With DFT-PBEsol, we obtain for monoclinic Fe2CoNiB4 [No. 6] (biaxially strained by -1.5% in the (100) plane) a longest distance from Co to its first shell of neighbours of 2.154 Å and a strain normal to the (100) plane of 1.360 %. Calculations on a sheet of AgBiPCl (strained -1% along both in-plane axes) with DFT-PBEsol (remark: without LO-TO splitting) yield a top optical phonon of 310 cm-1. With PET-OMat-S (machine-learned potential), we obtain for YAH (yttrium orthoaluminate) (biaxially strained by +1.5% in the (11-20) plane) a volume of 12.2 Å³/atom. As measured, unstrained YAlO3 (P63/mmc) has a volume of 12.34 Å³/atom (diffraction). With MACE-MPA-0 (machine-learned potential), we obtain for trigonal Ge2Sc2Te5 [No. 164] (remark: doubtful: it includes the strain energy of another functional's geometry) an energy of formation of -0.68 eV/atom. Calculations on CuNi [R-3m] (on the lattice of PdNi) with PW91 yield a net moment of 0.15 μB/atom. With DFT (r2SCAN), we obtain for InB4N5 [R3m] a density of states within about 0.2 eV of the Fermi level of 0.161 states/eV per atom. With MACE-MPA-0+D3(BJ) (machine-learned potential), we obtain for ScSbSe2Te [R3m] (remark: without LO-TO splitting) a top optical phonon of 257 cm-1. With GLLB-SC, we obtain for zinc-blende gallium phosphide [No. 216] (biaxially strained by -1% in the (110) plane) a hole mass (harmonic mean over directions) of 0.246 m_e. In experiments on unstrained GaP (F-43m), the hole mass is 0.6 m_e (weighted average). With revPBE, we obtain for rhombohedral HgMgC2O6 [No. 148] a mean electron mass of 0.98 m_e. With MS2, we obtain for trigonal HfTiVN3 [No. 156] (biaxially strained by -0.8% in the (10-10) plane) a density of states within about 0.2 eV of the Fermi level of 0.480 states/eV per atom. With DFT (LDA), we obtain for orthorhombic Co7Ni [No. 25] (biaxially strained by -1.5% in the (001) plane) a calculated band gap of 0.00 eV. With DFT-PBEsol, we obtain for rhombohedral Ni3CuAl4 [No. 166] (biaxially strained by -2% in the (0001) plane) a strain normal to the (0001) plane of 1.079 %.